Compound & Space group & System & measured & Theory & Remark & Result \\
\hline
Ca2AuGa3 & Cm & uniaxial strain ∥ [001]: -2.4% & - & SG4 & - & calculated band gap 0.00 eV \\
Hf2TaIr & P4/mmm & - & - & r2SCAN & - & calculated band gap 0.00 eV \\
Cs4AgAuPAs & Cm & - & - & r2SCAN & doubtful & static dielectric constant 12.3 \\
Ba3Sb2O8 & R-3m & - & - & r2SCAN & - & calculated smallest direct gap 3.627 eV \\
zinc-blende GaN & - & uniaxial strain ∥ [111]: +0.75% & - & PET-OMat-S (machine-learned potential) & - & energy relative to the unstrained cell 0.614 meV/atom; uniaxial stress, positive in tension 2.383 GPa \\
Bi2Ge2O7 & C2/m & at 12 gigapascals & - & HLE16 & - & mean electronic relative permittivity 4.365; long-wavelength refractive index (mean over directions) 2.089 \\
Bi3AsSe3Te3 & R3m & - & - & optPBE-vdW & - & formation energy -0.25 eV/atom \\
ordered Mg0.75Cd0.25S & P-43m & uniaxial strain ∥ [001]: -0.75% & - & HSEsol & - & calculated band gap 3.71 eV \\
BeZnSe2 & Cm & - & - & DD-RSH-CAM & - & calculated band gap 4.08 eV \\
Na4GaICl4 & C2/m & - & - & PBEsol & - & static dielectric constant 14.2 \\
Li2CdZnSb2 & R3m & - & - & rVV10 & - & formation energy -0.35 eV/atom \\
Ti3Nb2Cu & P4/mmm & - & - & PBEsol & - & lowest optical phonon at the zone centre (negative if imaginary) 82.43 cm⁻¹ \\
zinc-blende CdTe & F-43m & - & Poisson's ratio = 0.4, longitudinal speed of sound = 3.35 km/s (zincblende), transverse speed of sound = 1.7 km/s (zincblende, 300 K), Debye temperature = 163 K (zinc blende, from elastic constants) & PBEsol & - & Poisson's ratio (Hill average) 0.348; longitudinal speed of sound in a polycrystal 3.219 km/s; transverse speed of sound in a polycrystal 1.552 km/s; elastic Debye temperature 160.0 K \\
MgLaNi2As2 & P-3m1 & - & - & SevenNet-0 (machine-learned potential) & - & lowest optical phonon at the zone centre (negative if imaginary) 74.67 cm⁻¹ \\
TiNbVW & F-43m & - & - & OFR2 & - & volume 15.7 Å³/atom \\
Ti2In2N & R-3m & - & - & r2SCAN & - & formation energy -0.94 eV/atom \\
Ti6C & P-31m & - & - & HSE06 & - & density of states within about 0.2 eV of the Fermi level 0.308 states/eV per atom \\
Al2NP & Pmn2_1 & +1.5% isotropic strain within the (001) plane & - & r2SCAN & - & longest distance from Al to its first shell of neighbours 2.042 Å; strain normal to the (001) plane -0.840 % \\
MoSe3 & P6322 & - & - & LDA & - & density of states within about 0.2 eV of the Fermi level 0.751 states/eV per atom \\
Rb2K2Ag2AsP & Pm & - & - & PBEsol & - & volume 29.6 Å³/atom \\
PtAlO4 & Cmmm & - & - & MS0 & - & volume 9.9 Å³/atom \\
Ga2SnPbSe2 & R3m & - & - & rVV10 & doubtful: the cells may differ in a second way, such as a distortion that only some of them made, so their differences needn't come from the stated change & formation energy -0.24 eV/atom \\
ilmenite-type NaNbO3 & - & +2% isotropic strain within the (0001) plane & unstrained NaNbO3 (Pbcm): smallest direct gap = 4.45 eV (295 K, spectroscopic ellipsometry) & PBE0 & - & calculated smallest direct gap 6.279 eV \\
BaAg2Al & R-3m & on the lattice of BaCu2Al & - & AM05 & - & calculated band gap 0.00 eV \\
WSi2C3 & Imm2 & +1.5% uniaxial strain along [001] & - & PBEsol & without LO-TO splitting & highest zone-center phonon frequency 750 cm-1 \\
CdGa4Sb4Te & R3m & - & - & r2SCAN & - & volume 30.0 Å³/atom \\
SrNiO3 & P6_3mc & - & - & r2SCAN & - & formation energy -1.94 eV/atom \\
Ti4WIr3 & I4/mmm & - & - & HSE06 & - & calculated band gap 0.00 eV \\
BaSr2Ga & P4mm & - & - & HSE06 & - & density of states within about 0.2 eV of the Fermi level 0.599 states/eV per atom; mean Fermi velocity 3.523 10⁵ m/s \\
ZrTa2Si2 & P4/mbm & - & - & PET-OMAD-S (machine-learned potential) & - & formation energy -0.72 eV/atom \\
CsCuTe & P6_3/mmc & - & - & HSE06 & - & calculated band gap 1.50 eV \\
ScTi2Al4 & I4/mmm & - & - & PBEsol & without LO-TO splitting & highest zone-center phonon frequency 390 cm-1 \\